Calculated properties

Task: estimate the Tersoff (force field) result for wurtzite BeO (space group P63mc) (under 2 GPa pressure).
Answer: average volume per atom 7.3 Å3/atom
When BeO (P63mc) at ambient pressure is measured, the volume is 6.90 Å³/atom (diffraction).

Task: estimate the DFT (r2SCAN) result for BaMg (space group Fd-3m).
Answer: average DOS within approximately ±0.2 eV of the Fermi level 0.227 states/eV per atom